According to DFT-PBEsol, SnIn₂Au₉ [P-3m1, no. 164] has a calculated VBM–CBM gap of 0.0 eV.
At the PET-OMat-S+D3(BJ) (machine-learned potential) level, zinc blende InAs [F-43m, no. 216] (+1.5% uniaxial strain along [111], other dimensions held) shows an elastic strain energy of 1.958 meV/atom and a uniaxial stress (tension positive) of 1.455 GPa.
At the DFT-PBEsol level, In₃NTe₃ [P-62m, no. 189] shows a formation energy per atom of 0.2 eV per atom.
At the DFT (LDA) level, a free-standing 2D crystal of Bi₂S₃ shows a mean 2D Young's modulus of 74.19 N/m.
According to HSE06@PBE, lithium formate monohydrate (LiCH₃O₃) (-1.5% biaxial strain in the (001) plane) has a calculated Eg^dir of 7.216 eV.
According to PET-OMAD-S (machine-learned potential), Ga₂InN₃ [P3m1, no. 156] has a formation energy per atom of -0.3 eV per atom.
At the DFT-PBEsol level, Ta₂TiC₂Si [P-3m1, no. 164] shows a mean atomic volume of 12 Å3/atom.
Measurements on AlN (F-43m) find a highest zone-centre phonon of 646 cm⁻¹ (film, infrared spectroscopic ellipsometry). At the PET-MAD-S 1.6 (machine-learned potential) level, wurtzite AlN (remark: without LO-TO splitting) shows a highest optical phonon frequency at Γ of 733 cm⁻¹.
According to DFT-r2SCAN, NbTaP₈ [P4/mmm, no. 123] has a mean density of states in a window of roughly ±0.2 eV centred on EF of 0.335 states/eV per atom.
According to revTPSS, YAlSi2O7 [C2/m] (remark: doubtful) has a hole effective mass (harmonic mean over directions) of 2.342 mₑ.
At the DFT-PBE level, BiHgO₂ [P6₃/mmc, no. 194] shows a mean atomic volume of 20 Å3/atom.
At the DFT-r2SCAN level, TaSiC2 [P3m1] shows a mean density of states in a window of roughly ±0.4 eV centred on EF of 0.274 states/eV per atom.